DFT results

Within LDA, InAlSb₂ in P4̄m2, tetragonal is found to have a V/N of 31.1 A^3/atom.

Within PBE, Al₅GaWO₁₂ in P1, triclinic is found to have a V/N of 9.5 A^3/atom.

Within r2SCAN, Sr2MgWO6 in I4/m (+1% uniaxial strain along [001]) is found to have a V/N of 12.4 A^3/atom.

Co₄SiGe₃ in R3, rhombohedral ((0001) biaxial strain, ε = +2%) was studied in PBEsol, where its V/N equals 11.9 A^3/atom.

SnGeTe₂ in C2/m, monoclinic (R3̄m atomic arrangement) was studied in PBE, where its V/N equals 29.9 A^3/atom.

Within LDA, In₅PAs₄ in I4̄m2, tetragonal (under uniaxial strain of -1.5% in the [110] direction) is found to have a V/N of 27.0 A^3/atom.

4H-BaMnO₃ in P6₃/mmc, hexagonal ((112̄0) biaxial strain, ε = +1.5%) was studied in PET-OMat-S (machine-learned potential) (remark: not the ground state), where its V/N equals 13.7 A^3/atom. Experiment gives unstrained BaMnO3 (R-3m) a volume of 12.93 Å³/atom (diffraction).

K₂AgSbBr₆ in Fm3̄m, cubic (under an applied pressure of 3 GPa) was studied in LDA, where its V/N equals 29.9 A^3/atom.

CaPbTi2O6 in Amm2 was studied in MACE-MPA-0 (machine-learned potential), where its V/N equals 13.5 A^3/atom.

Within PBEsol, Cd₃SeTe₂ in P3̄m1, trigonal is found to have a V/N of 25.5 A^3/atom.

Within PET-MAD-S 1.6 (machine-learned potential), Si₄Ge₂CSn in P3m1, trigonal (P3m1 configuration, 23% heteroatomic pairs) is found to have a V/N of 19.6 A^3/atom.

Within PBE, La₂LuAl₃O₉ in P3̄m1, trigonal is found to have a V/N of 10.8 A^3/atom.

Within PBEsol, VAs₂ in P6₂22, hexagonal is found to have a V/N of 15.1 A^3/atom.

Within vdW-DF2, InBAl2N4 in Cm is found to have a V/N of 11.3 A^3/atom.

Within PBE, Zr₃Sn₃N₈ in R3, rhombohedral is found to have a V/N of 15.9 A^3/atom.

Within LDA, BAlAsSb in Pmm2, orthorhombic (under uniaxial strain of +1.5% in the [010] direction) is found to have a V/N of 20.6 A^3/atom.

Within PBE, LaZn₂Pt₃ in Cmmm, orthorhombic (under uniaxial strain of +1.6% in the [010] direction) is found to have a V/N of 18.7 A^3/atom.

Within PBE+D3(BJ), Bi₃As₅O₁₂ in P1, triclinic is found to have a V/N of 16.4 A^3/atom.

Within PBE, Sr₂SbNbO₆ in P4/mmm, tetragonal is found to have a V/N of 14.7 A^3/atom.

Al₃GaN₄ in Pm3̄m, cubic ((001) biaxial strain, ε = +1.5%) was studied in PBEsol, where its V/N equals 8.7 A^3/atom.

Ge₃As₄ in I4̄3d, cubic was studied in r2SCAN, where its V/N equals 23.2 A^3/atom.

GdNd₃Fe₃Si₈ in Pmm2, orthorhombic was studied in PBE+U, where its V/N equals 18.1 A^3/atom.

Within PBEsol, YScInN3 in Cmcm is found to have a V/N of 12.7 A^3/atom.

SnSiGe₂ in P4̄m2, tetragonal was studied in r2SCAN, where its V/N equals 24.8 A^3/atom.